DFT results

| Formula | Symmetry | Case | Functional | Remark | Result | measured |
|---|---|---|---|---|---|---|
| ZnCuAuBa | R3m | - | TM | - | D(E) averaged from about 0.2 eV below to about 0.2 eV above EF 0.548 states/eV per atom; mean Fermi velocity ⟨vF⟩ 5.450 10⁵ m/s | - |
| Ge₂N₂O | Cmc2₁ | - | DFT (r2SCAN) | - | cell parameter a 9.330 Å; b-axis lattice constant 5.775 Å; unit cell dimension c 5.124 Å; density 4.554 g/cm^3; nearest-neighbor distance averaged over all atoms 1.784 Å; shortest O–X distance (X in the first shell) 1.758 Å | a = 9.312, b = 5.755, c = 5.105 Å (diffraction, on the paper's own axes) |
| BaLaRu2Ge2 | P4mm | - | r2SCAN+SOC | - | ΔEf -0.6 eV/atom | - |
| Mn₂SrNAs | Cmcm | in the CaMn₂NAs lattice | SOGGA | - | highest spin magnetic moment among all atomic sites 2.023 Bohr magnetons | - |
| wurtz-stannite GaCd₂AgSe₄ | - | - | DFT (r2SCAN) | - | frequency of the lowest Γ-point optical mode (negative values denote imaginary frequencies) 29.23 1/cm | - |
| SnGeSi₆ | P4̄2m | - | PET-OMAD-S (machine-learned potential) | - | volume per atom 22 A^3/atom | - |
| Ga₃In₃Se₂STe₃ | P1 | - | HSE06+D3 | - | calculated band-gap energy 1.2 eV | - |
| NbMg₅O₆ | C2/m | - | MS-PBEl | - | volume per atom 10 A^3/atom | - |
| BaAsSi | P-6m2 | - | rev-vdW-DF2 | - | ΔEf -0.5 eV/atom | - |
| Zn₂Mg₃Se₂Te₃ | R3m | (101̄0) plane strained biaxially by +2% | BLYP | - | volume per atom 33 A^3/atom | - |
| GaIn₂AsSb₂ | Imm2 | - | DFT-PBEsol | without LO-TO splitting | top zone-centre optical mode 220 1/cm | - |
| AlCuCo₂ | Fm3̄m | in the Rh₂CuAl lattice | r2SCAN+SOC | - | net spin moment 0.6 μB/atom | - |
| Bi₃SbSi₂O₁₀ | P1 | - | DFT-PBEsol | - | highest Γ-point phonon frequency of the simulation cell 1014 1/cm | - |
| Rh₃IrCr₄ | I4/mmm | - | DFT-PBEsol | doubtful: the cell and its end members may not have kept one structure | excess enthalpy over a mechanical mixture of P4/mmm CrRh and P4/mmm CrIr -3.979 meV/atom | - |
| stannite-type ZnCu₂SiTe₄ | - | - | optB88-vdW | without LO-TO splitting | top zone-centre optical mode 321 1/cm | - |
| Sr2RuCdO6 | C2/m | - | hybrid DFT (HSE06) | - | highest spin magnetic moment among all atomic sites 1.186 Bohr magnetons | - |
| SnPbSeS | Pmm2 | (100) plane strained biaxially by +2% | DFT-PBEsol | - | frequency of the lowest Γ-point optical mode (negative values denote imaginary frequencies) -103.4 1/cm | - |
| Al₈Ti₃Y | R3m | - | DFT (r2SCAN) | - | ΔEf -0.4 eV/atom | - |
| ZnCd₂S₂Te | I4̄m2 | - | Stillinger-Weber (force field) | without LO-TO splitting | top zone-centre optical mode 422 1/cm | - |
| CsClI6 | R-3m | - | DFT-PBEsol | - | calculated lowest direct bandgap 0.977 eV | - |
| TiFeCoAl | F-43m | - | RPA@r2SCAN | - | ΔEf -0.5 eV/atom | - |
| AlPt₃ | Pm3̄m | -2.25% uniaxial deformation along [111] | DFT (LDA) | - | volume per atom 14 A^3/atom | - |
| HfFe₄Si₃ | P4/mmm | (001) plane strained biaxially by -2% | DFT-PBEsol | - | energy relative to the unstrained structure 12.69 meV/atom; average in-plane normal stress (+ tensile, − compressive) -8.811 GPa | - |
| WC-type TaN | - | (101̄0) plane strained biaxially by -0.75% | DFT (r2SCAN) | - | volume per atom 11 A^3/atom | unstrained TaN (P-6m2): volume = 10.78 Å³/atom (diffraction) |